At the r2SCAN level, Mg2ZnSeS2 (space group #36) shows a net magnetic moment of 0.00 μB per atom.
At the HSE06 level, low-pressure magnesium boronitride shows a calculated least direct gap of 2.53 eV.
At the r²SCAN+rVV10 level, Hg3As4O12Br2 (space group #2) shows a density of 6.35 g/cm³, an energy above competing phases of 25 meV/atom and a cohesive energy of 3.54 eV/atom.
At the r2SCAN level, Li3NbO3 (space group Pnma) shows a density of 4.08 g/cm³, an energy above competing phases of 93 meV/atom and a cohesive energy of 5.06 eV/atom.
At the r²SCAN+rVV10 level, Si2Sb2Te (space group #14) shows a net magnetic moment of 0.00 μB per atom.
At the r²SCAN+rVV10 level, cristobalite-type phosphoryl nitride (space group #24) shows a bulk modulus of 60 GPa. When PON (cristobalite-type, I-42d) is measured, the bulk modulus is 59.8 GPa (single crystal, 298 K, fourth-order Birch-Murnaghan fit to 55 GPa, single-crystal X-ray diffraction).
At the r2SCAN level, TiNbSn2 (space group #25) shows a formation energy of -0.25 eV per atom.
At the r2SCAN level, aluminium nitride (AlN) (space group #194) shows a formation energy of -1.29 eV per atom. In experiments on AlN (P63mc), the formation enthalpy is -318 kJ/mol (298 K, Kubaschewski thermochemical tables).
According to r²SCAN+U, RuV2O6 (space group #14) has a volume of 10.1 Å³ per atom.
According to r2SCAN, MnGaO3 (space group Pnma) has a gain of a spin spiral over the lowest collinear order of 0.0 meV per magnetic atom, a twist of the spin spiral of 0 ° per nm, an angle from collinear of the spiral's nearest spins that turn of 0.00 ° and a share of a twist's cost that competing couplings take away of 85 %.
At the r²SCAN+U+rVV10 level, NdNi2SbO6 (space group #12) (remark: 4f moments left out) shows a net magnetic moment of 0.00 μB per atom.
At the r²SCAN+rVV10 level, Na5Cd4ReO10 (space group C2/m) shows a shear modulus of 44 GPa and a Young's modulus of 112 GPa.
At the r²SCAN+U level, CdGe2VO6 (space group R3) shows a volume of 10.7 Å³ per atom.
At the r²SCAN+rVV10 level, Pt5Ge2As3 (space group Pnma) (no spin) shows a formation energy of -0.33 eV per atom.
According to r²SCAN+rVV10, LaYNiS5 (space group #12) has a density of 4.49 g/cm³, an energy above competing phases of 99 meV/atom and a cohesive energy of 5.25 eV/atom.
According to r²SCAN+U, CaMn2F6 (space group #71) has a density of 4.01 g/cm³ and an energy above competing phases of 28 meV/atom.
At the r²SCAN+rVV10 level, Sr3SnSe4 (space group Pm-3m) shows a formation energy of -1.89 eV per atom.
At the r2SCAN level, BaSrHfFePN2H (space group #129) shows a bulk modulus of 74 GPa.
According to r²SCAN+U, cubic perovskite RbVF3 has a formation energy of -3.07 eV per atom.
According to r2SCAN, filled skutterudite BaFe4Sb12 has a volume of 23.3 Å³ per atom.
At the r²SCAN+rVV10 level, Zn3TeSe2 (space group #119) shows a shear modulus of 28 GPa and a Young's modulus of 73 GPa.
At the r2SCAN level, Nb4Cu3 (space group P6/mmm) shows a density of 8.78 g/cm³, a cohesive energy of 5.33 eV/atom and a states at Fermi level of 0.833 per eV per atom.
According to r²SCAN+U, HfTiF7 (space group #38) has a volume of 15.0 Å³ per atom.
At the PBEsol+DMFT at 600 K with a fixed double counting, paramagnetic level, Ti2V3H (space group #119) (double counting: fixed, bands: pbesol, kelvin: 600) shows a paramagnet's gap by DMFT of 0.0 eV, a mass enhancement by DMFT of 1.34, an electronic heat capacity coefficient γ by DMFT, per formula unit of 27.5 mJ/(mol K²), a paramagnet's largest lasting local moment along one axis by DMFT of 0.50 μB and a largest instantaneous local moment along one axis by DMFT of 1.99 μB.